1. α-quartz SiO2 in P3221: DFT-r2SCAN calculated E_g^dir 6.751 eV [measured: SiO2 (P42/mnm): optical gap = 8.75 eV (single crystal, 290 K, optical absorption threshold)]
2. CsSnI₂Br in P4/mmm: DFT (LDA) (remark: without LO-TO splitting) highest optical phonon frequency at Γ 78 cm⁻¹
3. rhombohedral GaLaO₃ in R-3c, -1.2% (0001) biaxial strain: DFT-r2SCAN strain energy per atom 4.261 meV atom⁻¹, average of the two in-plane principal stresses (tension taken as positive) -4.908 GPa
4. InGaPAs in P3m1, biaxially strained by +3% in the (0001) plane, cell otherwise fixed: SevenNet-l3i5 (machine-learned potential) strain energy per atom 17.91 meV atom⁻¹, average of the two in-plane principal stresses (tension taken as positive) 3.548 GPa
5. In₄Se₃S, atomically thin sheet: HSE06@PBE (remark: doubtful) E_vac − E_CBM 4.15 eV
6. Hf2Si in R-3m: DFT-PBE average DOS within approximately ±0.2 eV of the Fermi level 0.414 states/eV per atom, mean carrier speed at the Fermi energy 3.109 10⁵ m/s, Voigt–Reuss–Hill shear modulus 36.50 GPa, isotropic Young's modulus in the Voigt–Reuss–Hill (VRH) scheme 98.33 GPa, C11 127.0 GPa, C12 94.52 GPa
7. IrSi₂ in Fm-3m: DFT-r2SCAN (remark: without LO-TO splitting) highest optical phonon frequency at Γ 314 cm⁻¹
8. smithsonite (ZnCO3) in R-3c, -3.6% uniaxial strain along [0001], other dimensions held: DFT-PBEsol calculated E_gap 3.73 eV
9. SnGeHf₂O₈ in Cmm2: DFT-PBE average electron effective mass 0.40 mₑ
10. Li₄TaBiNb₂O₁₂ in R3, -1.5% strain applied along the [0001] axis: r2SCAN+D3(BJ) strain energy per atom 1.608 meV atom⁻¹, applied uniaxial stress (σ > 0 for tension) -3.215 GPa
11. Hf₂VN₃ in I4/mmm, keeping the Hf₂ZrN₃ lattice: DFT-PBE (remark: doubtful) average DOS within approximately ±0.2 eV of the Fermi level 0.439 states/eV per atom
12. GeS, atomically thin sheet: DFT (LDA) E_vac − E_CBM 3.54 eV